DFT results

PET-MAD-S 1.6 (machine-learned potential) run on Sn₂CdMgO₆ in R3, no. 146 (remark: without LO-TO splitting) finished: highest zone-center phonon frequency = 638 cm⁻¹
GGA-PBE run on trigonal Te in P3121, -0.75% uniaxial strain along [11-20] (remark: without LO-TO splitting) finished: highest zone-center phonon frequency = 126 cm⁻¹ [expt.: unstrained Te (P3221): highest zone-centre phonon 141 cm⁻¹ (Raman at room temperature)]
MACE-MPA-0 (machine-learned potential) run on Pd₂GeSi in Pmc2₁, no. 26 (remark: without LO-TO splitting) finished: highest zone-center phonon frequency = 298 cm⁻¹
MACE-MPA-0 (machine-learned potential) run on FeCd₂AgO₄ in P2/m, no. 10 (remark: without LO-TO splitting) finished: highest zone-center phonon frequency = 467 cm⁻¹
PET-OMat-S (machine-learned potential) run on CdMnTe2 in R3m (remark: not the ground state; without LO-TO splitting) finished: highest zone-center phonon frequency = 179 cm⁻¹
SevenNet-l3i5 (machine-learned potential) run on rhombohedral FeBiO₃, at 10 GPa (remark: without LO-TO splitting) finished: highest zone-center phonon frequency = 550 cm⁻¹ [expt.: FeBiO3 (R3c) at ambient pressure: highest zone-centre phonon 598.84 cm⁻¹ (E mode, highest Raman-active mode)]
GFN1-xTB (tight binding) run on Ga₅ScN₆ in Cm, no. 8 (remark: without LO-TO splitting) finished: highest zone-center phonon frequency = 553 cm⁻¹
GGA-PBEsol run on B₂CS in R3m, no. 160 (remark: without LO-TO splitting) finished: highest zone-center phonon frequency = 1030 cm⁻¹